Calculated properties

crystal	symmetry	system	method	remark	result	experiment
La2Ni12As7	#174	-	GGA-PBE	-	unit cell dimension a 9.418 Å; unit cell dimension c 3.934 Å	-
YScIn2N4	#123	-	LDA	-	calculated band gap 0.00 eV	-
rutile-type palladium(II) fluoride	#136	-	LDA	without LO-TO splitting	ω_max(Γ) 434 cm⁻¹	-
TaSbO5	#10	-	GGA-PBEsol	-	minimum optical phonon frequency ω_min at the Γ point (imaginary modes negative) -147.6 cm⁻¹; orientationally averaged electronic relative permittivity ε_r,∞ 5.423	-
w-boron nitride	#186	-	GW (G0W0 from LDA)	-	calculated minimum direct band gap 10.35 eV	BN (hexagonal (layered), P63/mmc): smallest direct gap = 6.42 eV (film, 300 K, photocurrent excitation spectroscopy)
AlSb	F-43m	-	GW (G0W0 from PBE)	-	calculated band gap 1.70 eV	band gap = 1.63 eV (300 K)
Ga2AlN2As	#156	-	WC	doubtful: it includes the strain energy of another functional's geometry	E_form -0.53 eV atom⁻¹	-
GeSiN2O	P21	+3% biaxial strain in the (100) plane	PBEsol+D3(BJ)	-	calculated minimum direct band gap 3.134 eV	-
Zr2FeAu3	#166	-	GGA-PBEsol	doubtful	electronic density of states near the Fermi level (within about 0.2 eV) 0.985 states/eV per atom	-
MgZn4O5	P3m1	+3% uniaxial strain along [1-100]	GGA-PBE	-	direction-averaged hole mass m_h (harmonic mean) 0.706 m_0	-
cubic potassium hexachlorostannate	#225	-	LDA	doubtful: it includes the strain energy of another functional's geometry	energy relative to the P4/mnc phase 5.77 meV atom⁻¹	-
Mo4S3Te5	#8	uniaxially strained by -1.2% along [010]	r2SCAN+rVV10	-	volume per atom 22.9 A^3/atom	-
Mg4Al6O12S	I-43m	on the lattice of Cd4Al6O12S	PBE0@PBE	-	calculated band gap 5.00 eV	-
Fe4CoPt3	#139	-1.2% biaxial strain parallel to (001)	GGA-PBE	-	unit cell dimension a 3.765 Å; unit cell dimension c 14.94 Å; density 13.61 g/cc; average distance from each atom to its closest neighbor 2.623 Å; minimum first-shell distance around Co 2.610 Å; maximum first-shell Co–neighbour separation r_max 2.662 Å	-
Si5C3Ge2	#160	under an applied pressure of 1.5 GPa	AM05	-	electronic density of states near the Fermi level (within about 0.2 eV) 0.216 states/eV per atom	-
purple plague (AuAl2)	-	uniaxially strained by +1% along [111]	PET-OMAD-S (machine-learned potential)	-	E_strain 0.646 meV atom⁻¹; uniaxial stress (+ tensile, − compressive) 1.174 GPa	-
GaAlAsSb	R3m	-	PET-OMat-S (machine-learned potential)	-	volume per atom 27.1 A^3/atom	-
orthorhombic NiGe	Pnma	-	r²SCAN	-	volume per atom 13.3 A^3/atom	volume = 13.40 Å³/atom (diffraction)
TiNiSi2	#123	+2% biaxial strain parallel to (001)	GGA-PBE	-	volume per atom 13.2 A^3/atom	-
C11b tungsten disilicide	-	uniaxially strained by -2.25% along [100]	GGA-PBE	-	volume per atom 13.5 A^3/atom	unstrained WSi2 (I4/mmm): volume = 13.48 Å³/atom (diffraction)
Ta2NbVO10	Pm	-2.4% biaxial strain in the (001) plane	r²SCAN	-	direction-averaged hole mass m_h (harmonic mean) 2.346 m_0; E_strain 15.00 meV atom⁻¹; direction-averaged in-plane stress σ_ip (positive for tension) -7.796 GPa	-
NaAsNI	#160	-	r2SCAN+D3(BJ)	doubtful: it includes the strain energy of another functional's geometry	E_form -0.05 eV atom⁻¹	-
RbBaI3	Pnma	on the lattice of RbPbI3	RPBE	-	electron effective mass 0.77 m_0	-
SnSiC2	#115	-	GGA-PBEsol	without LO-TO splitting	ω_max(Γ) 706 cm⁻¹	-
Zn6Te5Se	#157	-	r²SCAN	-	volume per atom 27.6 A^3/atom	-
A-type lanthana	-	-3% biaxial strain parallel to (11-20)	GGA-PBEsol	-	E_strain 14.76 meV atom⁻¹; direction-averaged in-plane stress σ_ip (positive for tension) -4.909 GPa	-
Ba2ZnN2	#139	-1% biaxial strain parallel to (100)	r²SCAN	doubtful	direction-averaged hole mass m_h (harmonic mean) 0.693 m_0	-
LaCoO3	R-3c	-	LDA (VWN)	-	net spin moment 0.28 μ_B/atom	LaCoO3 (phase not stated): saturation moment per atom = 0.12 μB (10 K, tensile-strained epitaxial film on LSAT(110), magnetization curve)
Zr3Si3N8	#146	-	GGA-PBEsol	-	volume per atom 11.7 A^3/atom	-
Te2MoO9	#164	under an applied pressure of 15 GPa	GGA-PBE	-	volume per atom 12.9 A^3/atom	-
Pb2SnZrO6	#225	-	MACE-MPA-0 (machine-learned potential)	without LO-TO splitting	ω_max(Γ) 757 cm⁻¹	-
Ti2TaNbSi8	#8	-	PET-MAD-S 1.6 (machine-learned potential)	-	Hill-averaged shear modulus G_H 96.41 GPa; VRH-averaged elastic modulus E 235.8 GPa; ν_H 0.223; longitudinal wave speed c_L in a polycrystal 6.865 km s⁻¹; shear sound speed (polycrystalline) 4.101 km s⁻¹; Debye temperature derived from elastic moduli 556.1 K	-